Simulation summary

| Crystal | Symmetry | System | Functional | Result | expt. |
|---|---|---|---|---|---|
| Tl2Ir2O7 pyrochlore | - | - | r2SCAN, with independent particles | film k at 365 nm 1.17; film refractive index at 365 nm 2.17 | - |
| AlSiCN | Pmn21, orthorhombic | - | optB86b-vdW | E_form -0.9 eV atom⁻¹ | - |
| CuGaTeS | Cc | temperature: 600, bands: hse06, carriers: electrons, doping: 19 | perturbation theory (r2SCAN) | ε∞ (AMSET input) 9.7 | - |
| Ni13Zn3 | Im-3m, cubic | - | DFT-r2SCAN | average volume per atom 11 A^3/atom | - |
| Al4TiO8 | C2/m, monoclinic | - | DFT-HSE06 | computed Eg^dir 4.28 eV; ρ_calc 3.58 g/cm^3; energy above the convex hull of competing phases 18 meV per atom | - |
| CuNiS2 | Cmc21, orthorhombic | - | Meep, on r2SCAN+rVV10 | wire-grid polarisation extinction ratio for 365 nm light 12.7 dB; transmittance of the wire-grid polariser at a wavelength of 365 nm 62 % | - |
| HgCd2S3 | Cc | (010) surface | DFT-r2SCAN | surface energy per unit area 0.4 J/m^2 | - |
| Mn6AlSi | P4/mmm | - | DFT-r2SCAN | ρ_calc 6.30 g/cm^3; energy above the convex hull of competing phases 1 meV per atom; cohesive energy 3.69 eV atom⁻¹; electronic density of states at the Fermi level N(EF) 0.55 per eV per atom | - |
| Li4BaPd2 | P42/mnm, tetragonal | (1 1 1) surface plane | DFT-r2SCAN | work function φ 2.5 eV | - |
| MnVO4 | Cmcm | temperature: 300 | Boltzmann equation in r2SCAN+U | average phonon linewidth-to-frequency ratio at 300 K from the Boltzmann transport equation with r2SCAN+U 2.70 %; proportion of κ_lat due to intermode phonon tunnelling at 300 K (Boltzmann transport, r²SCAN+U) 6.35 % | - |
| Cu2HgSnSeS3 | Cm, monoclinic | temperature: 300 | DFT-HSE06 | phonon thermal conductivity along c at 300 K from Boltzmann transport calculations with the HSE06 hybrid functional 2.11 W m⁻¹ K⁻¹ | - |
| CuCd2GaTe4 | I-4, tetragonal | temperature: 300 | Boltzmann equation in r2SCAN+rVV10 | directionally averaged lattice thermal conductivity κL at 300 K from the r2SCAN phonon BTE 4.60 W m⁻¹ K⁻¹; smallest principal value of the lattice thermal conductivity tensor at 300 K from the Boltzmann transport equation with r²SCAN 4.23 W m⁻¹ K⁻¹; highest-to-lowest directional ratio of lattice thermal conductivity κl at 300 K obtained by solving the BTE with r2SCAN force constants 1.13; mean phonon Γ/ω (r2SCAN+vdW, 300 K) 1.8 % | - |
| BeSnP2 | I-42d, tetragonal | temperature: 300, grain: 20, mass of: P, mass: 74.9 | Boltzmann equation in r2SCAN+rVV10, with P's mass set to 74.9 | orientation-averaged phonon thermal conductivity at 300 K from the Boltzmann transport equation using r²SCAN and a modified mass for one element 31.64 W m⁻¹ K⁻¹; r2SCAN Boltzmann-transport lattice thermal conductivity κl along the best-conducting direction at 300 K after mass substitution on one element 32.01 W m⁻¹ K⁻¹; lattice thermal conductivity along the least conductive direction at 300 K (BTE, r2SCAN, one element's atomic mass modified) 30.90 W m⁻¹ K⁻¹; ratio of maximum to minimum directional lattice thermal conductivity at 300 K from the Boltzmann transport equation with r2SCAN and an altered atomic mass for one element 1.04; direction-averaged κL at 300 K without isotope scattering (r2SCAN phonon BTE, modified atomic mass for one element) 34.01 W m⁻¹ K⁻¹; average frequency-normalised phonon broadening at 300 K from Boltzmann transport in r2SCAN with a modified mass for one element 0.24 % | - |
| tetragonal Pb3O4 | - | - | r2SCANh, of the electrons alone, at long wavelengths | linear birefringence 0.038; refraction index 2.225 | size of the birefringence = 0.01 (tetragonal, at 589 nm), refractive index = 2.42 (at 671 nm, mineralogical index in lithium light) |
| IrO3 | R-3c, rhombohedral | - | the Boltzmann equation for a metal (on r2SCAN's electron-phonon coupling, with PBEsol's spin-orbit correction) | electron λ_mfp (300 K, r2SCAN, any SOC correction applied) 5.5 nm; electron-phonon resistivity ρe-ph at T = 300 K 52.21 μΩ cm; electrical resistivity of a square nanowire 8 nm wide at 300 K (r2SCAN, with any SOC correction) 55.7 μΩ cm; Drude momentum relaxation time of electrons at 300 K in r2SCAN, with any spin-orbit coupling correction included 15.7 fs; resistivity anisotropy ρ_max/ρ_min (r2SCAN, with any spin-orbit correction) 1.88; minimum over directions of the phonon-limited resistivity ρ at 300 K (r2SCAN, with SOC correction if any) 35.95 μΩ cm | - |
| Mg2GaSbN4 | Pc, monoclinic | (0 1 0) surface plane | DFT-r2SCAN | IP 5.3 eV | - |
| K2BaSnTe4 | I-42m | - | r2SCAN+rVV10 | computed Eg 1.1 eV | - |
| CaZrO3 | R3c, rhombohedral | - | r2SCAN, for one domain at 0 K | magnitude of d33 along [001] 12.0 pC/N | - |
| BaSO4 | Pnma, orthorhombic | (1 0 1) surface plane | r2SCAN+rVV10 | surface energy per unit area 0.7 J/m^2 | - |
| Sc2Ir3Al | Cmmm, orthorhombic | (1 5 1) surface plane | DFT-r2SCAN | work function φ 4.0 eV | - |
| rock-salt SrPo | - | - | r2SCAN+rVV10 | ρ_calc 6.23 g/cm^3; energy above the convex hull of competing phases -368 meV per atom; cohesive energy 3.96 eV atom⁻¹ | density = 6.3 g/cm³ (halite type) |
| PbCuAsO4 | P-1, triclinic | - | r2SCAN+U+rVV10 | total magnetic moment per atom 0.0 μ_B/atom | - |
| chalcopyrite CdSiAs2 | I-42d, tetragonal | temperature: 300 | Boltzmann equation in PET-MAD, on a structure that the potential relaxed and DFT didn't | coherence fraction κC/κL at 300 K (MLIP, BTE) 1.38 %; fractional four-phonon scattering rate Γ4/Γ_tot of heat-carrying phonons at 300 K from the Boltzmann transport equation (BTE) using an ML interatomic potential 12.2 %; κ-weighted median phonon MFP (MLIP, BTE, 300 K) 243.1 nm; BTE-calculated a-axis lattice thermal conductivity κL at T = 300 K using a machine learning potential (MLP) 8.84 W m⁻¹ K⁻¹; b-axis lattice thermal conductivity at 300 K (machine-learned interatomic potential, phonon BTE) 8.84 W m⁻¹ K⁻¹; lattice thermal conductivity along the c axis at 300 K (BTE, MLIP) 8.29 W m⁻¹ K⁻¹ | - |
| Cs2Ag2TiS4 | P42/mcm, tetragonal | - | Boltzmann transport with scattering in proportion to the density of states (r2SCAN's bands fitted to HSE06's, with spin-orbit coupling) | Seebeck coefficient at 600 K and an electron concentration of 10²¹ cm⁻³ with a scattering rate proportional to the density of states 32 uV/K; Seebeck coefficient at 600 K and a hole concentration of 10²¹ cm⁻³ with a scattering rate proportional to the density of states -11 uV/K | - |